We ran PET-OMAD-S (machine-learned potential) on CaMgSi (Pnma) and found that its ΔHf is -0.47 eV/atom. We ran GGA-PBEsol on Mn2AlAs (P21) (remark: doubtful: it includes the strain energy of another functional's geometry) and found that its ΔHf is -0.19 eV/atom. We ran r²SCAN on Si₂CGe (Pmn2₁) (remark: doubtful: it includes the strain energy of another functional's geometry) and found that its ΔHf is 0.28 eV/atom. As measured, FeGa3 (P42/mnm) has a formation enthalpy of -99.2 kJ/mol (powder, 298 K, direct synthesis calorimetry). When FeGa₃ (P4₂/mnm) is calculated with PET-OMat-S (machine-learned potential), the ΔHf is -0.23 eV/atom. We ran GGA-PBE on an ultrathin sheet of CrNbSe₄ (P2/m) (1 layer) (remark: doubtful: it includes the strain energy of another functional's geometry) and found that its ΔHf is -0.68 eV/atom. We ran r2SCAN+D3(BJ) on Janus SnSSe (P3m1) (remark: doubtful: it includes the strain energy of another functional's geometry) and found that its ΔHf is -0.49 eV/atom. When LaLuO₃ (P2₁/m) is calculated with GGA-PBE, the ΔHf is -3.51 eV/atom. We ran GGA-PBEsol on Mn2CoNiP2 (Pmn21) and found that its ΔHf is -0.68 eV/atom. When HfZrN2 (P4/mmm) is calculated with GGA-PBEsol, the ΔHf is -1.97 eV/atom. We ran PET-MAD-S 1.6 (machine-learned potential) on AuCuSn₂ (P3̄m1) and found that its ΔHf is -0.07 eV/atom. When HfTi3N4Cl4 (Cmm2) is calculated with PBE+D3(BJ), the ΔHf is -1.70 eV/atom. When an ultrathin sheet of BiSbSeTe₂ (R3m) (1 layer) is calculated with LDA (remark: doubtful: it includes the strain energy of another functional's geometry), the ΔHf is -0.16 eV/atom. When ordered SnSe₀.₇₅S₀.₂₅ (Pm3̄m) is calculated with GGA-PBEsol, the ΔHf is -0.43 eV/atom. When ordered ZnIn₀.₅Ga₀.₅AlO₄ (C2/m) is calculated with PBE+D3(BJ) (remark: doubtful: it includes the strain energy of another functional's geometry), the ΔHf is -2.12 eV/atom. When Rb₂KScH₆ (Fm3̄m) is calculated with PET-MAD-S 1.6 (machine-learned potential), the ΔHf is -0.36 eV/atom. We ran PET-MAD-S 1.6 (machine-learned potential) on Ge₃CSi₁₂ (I4̄m2) and found that its ΔHf is 0.12 eV/atom.